DFT results

| compound | space group | case | measured | method | volume [Å³/atom] |
|---|---|---|---|---|---|
| orthorhombic diantimony trisulfide (Sb2S3) | Pmn2_1, orthorhombic | - | Sb2S3 (Pnma): volume = 24.22 Å³/atom (128 K, diffraction) | optB88-vdW | 30.0 |
| rhombohedral KLuO2 (potassium lutetium oxide) | R-3m, rhombohedral | - | - | SCAN+rVV10 | 15.0 |
| monoclinic NiC2N2SeS | Cm, monoclinic | ε_[010] = +3%, uniaxial | - | rVV10 | 17.0 |
| tetragonal Ti2Ta2N3 (titanium tantalum nitride) | I4/mmm, tetragonal | - | - | r2SCAN+SOC | 11.2 |
| trigonal ordered Sn0.25Ge1.75C | P3m1, trigonal | - | - | PET-MAD-S 1.6 (machine-learned potential) | 15.9 |
| NbTiC2 | Pmmn | - | - | r2SCAN+SOC | 10.7 |
| monoclinic Li2CuVS3Se | Cm, monoclinic | - | - | AM05 | 24.4 |
| WRuAl | P3112 | - | - | DFT (PBEsol) | 14.4 |